compound  space group  functional  result
Mg2Ru3RhSn2  P-4m2  a learned potential, on a structure that the potential relaxed and DFT didn't  volume by a learned potential, on a structure that it relaxed and DFT didn't 15.29 Å³ per atom; formation energy by a learned potential, on a structure that it relaxed and DFT didn't -0.312 eV per atom; energy above rivals by a learned potential, on a structure that it relaxed and DFT didn't 7 meV per atom
Fe9Si5O20  C2  r2SCAN+U  density 4.67 g/cm³; energy above competing phases 41 meV/atom
NaEuO(SO4)  Cmme  the Hubbard-I limit (on PBEsol, with multiplets scaled to measurement)  charge-transfer energy from the filled bands to the 4f shell 2.9 eV; valence of the lanthanide in the Hubbard-I limit 3
Rb3La2Ta3O12  P1  DFT (r2SCAN)  formation energy -3.0 eV/atom